Computed values

NaOH (space group P4/nmm) / LDA (remark: doubtful: it relaxed to a cell whose proportions differ from the given one's by over 8%) / volume: 9.0 Å3/atom; vs experiment: NaOH (P21/m): volume 10.98 Å³/atom (diffraction)
Sb2Se2Te (space group R-3m) / LDA / volume: 27.3 Å3/atom; vs experiment: Sb2Se2Te (R3m): volume 28.79 Å³/atom (diffraction)
NiCoSi2 (space group Pmn21), (100) biaxial strain, ε = -1.5% / GFN1-xTB (tight binding) / volume: 12.7 Å3/atom
HfPbSi2O8 (space group Pmmm) / PBE / volume: 11.0 Å3/atom